First-principles data

| Compound | Symmetry | System | Method | V/N [A^3/atom] | observed |
|---|---|---|---|---|---|
| Ti3V2O9 | C2/c | - | r²SCAN+U | 10.4 | - |
| Pb3Bi2Te6 | C2/m | - | r²SCANh | 36.3 | - |
| Al20Si4P15 | Pmma | - | r2SCAN | 20.2 | - |
| CaMg2P2 | P-3m1 | - | r²SCAN+rVV10 | 21.3 | - |
| GaAl4As5 | I-4 | - | r2SCAN | 22.9 | - |
| Be2Sn2As3P | C2 | - | r2SCAN | 21.6 | - |
| ScS2 | C2/m | - | r2SCAN | 21.3 | - |
| Pd2B | R-3m | - | rev-vdW-DF2 | 12.8 | Pd2B (Pnnm): volume = 12.47 Å³/atom (diffraction) |
| Nb6ON | R-3 | - | r2SCAN | 14.9 | - |
| SbNOF6 | P-1 | without spin polarization | r²SCAN+rVV10 | 13.3 | - |
| NaAuS | C2/m | - | r2SCAN | 25.5 | - |
| Cs2CaH4 | I4/mmm | - | r2SCAN | 23.4 | - |
| epsilon-iron monosilicide | - | - | r2SCAN | 11.0 | - |
| Bi2HfO4S | P4/mmm | - | r²SCAN+rVV10 | 14.7 | - |
| SrRh2P2 | I4/mmm | - | r2SCAN | 18.4 | - |
| K2BaBeI6 | Cmc2_1 | - | r2SCAN | 44.5 | - |